At the PBE level, beta-Zr in Im-3m shows an electronic density of states near the Fermi level (within about 0.2 eV) of 1.824 states/eV per atom and a Fermi velocity averaged over the Fermi surface of 4.008 10⁵ m/s.
At the LDA level, Al3B4N7 in Cm, no. 8 shows an orientationally averaged effective hole mass (harmonic average) of 1.296 mₑ.
According to WC, Si (elemental silicon) has an isotropic Poisson ratio (VRH) of 0.231, a Vickers hardness (empirical model) of 8.937 GPa, a longitudinal sound velocity vl (polycrystalline) of 8.606 km/s, a polycrystalline shear wave velocity of 5.092 km/s and a Debye temperature ΘD from the average sound velocity of 614.3 K. In the lab, it shows a Poisson's ratio of 0.28 (cubic), a Vickers hardness of 12 GPa, a longitudinal speed of sound of 8430 m/s, a transverse speed of sound of 5.344 km/s (cubic, 0 K) and a Debye temperature of 658 K (diamond).
At the PBE level, NbO2 (niobium(IV) oxide) in C2/m, no. 12 shows a distance from oxygen to the closest atom in its first coordination shell of 1.786 Å and a longest center-to-vertex distance in the O coordination polyhedron of 2.123 Å.
At the PBE level, Cr6BC3 in Amm2, no. 38 shows a net magnetization of 0.0 μB per atom.
According to MACE-MPA-0 (machine-learned potential), Ba2SrSn3O9 in P-3m1 has a bulk modulus B0 of 135 GPa.
According to PBEsol, ordered Si0.5Ge0.5 in P6_3mc, no. 186 ((11-20) in-plane biaxial strain of -4.5%) has a mean atomic volume of 20 Å³ per atom.
At the LDA level, Os4Li3Si3 in C2/m, no. 12 shows an E_f of -0.1 eV atom⁻¹.